Calculations on KO5PZr [C2/c] with DFT-HSE06 yield a calculated energy gap of 5.59 eV. Calculations on Al2H2Sr [P-3m1] (cell parameters taken from SrGa2H2) with DFT-HSE06 yield a calculated energy gap of 0.00 eV. With DFT-PBEsol, we obtain for C2Si2TaTi3 [Pmm2] a calculated energy gap of 0.00 eV. With DFT-PBEsol, we obtain for Cu2O3Sr [Cmmm] (at 10 GPa) a calculated energy gap of 0.00 eV. With DFT-HSE06, we obtain for Ba4C3F [Pm-3m] (cell parameters taken from Ba4O3F) a calculated energy gap of 0.00 eV. Calculations on HfZrO4 [Cmmm] with revM06 yield a calculated energy gap of 7.39 eV. Calculations on CaLu3 [P-6m2] with DFT-PBEsol yield a calculated energy gap of 0.00 eV. Calculations on CGePb8 [R3m] with HSE12 yield a calculated energy gap of 0.00 eV. With rev-vdW-DF2, we obtain for AlBaGaSe4 [P4/nbm] (biaxially strained by +1.5% in the (001) plane, cell otherwise fixed) a calculated energy gap of 1.77 eV. Calculations on Au2S3Si [Cc] with r2SCAN-L yield a calculated energy gap of 1.77 eV. With TM, we obtain for CdZn3Hg2S5Se [Cm] (+1.2% biaxial strain in the (001) plane) a calculated energy gap of 0.59 eV. Calculations on CuInO3SeSr2 [P4/nmm] (cell parameters taken from Sr2CuInO3S) with evGW0@r2SCAN yield a calculated energy gap of 1.87 eV. Experiment gives unstrained CuInO3SeSr2 (P4/nmm) a band gap of 1.88 eV (powder, diffuse reflectance).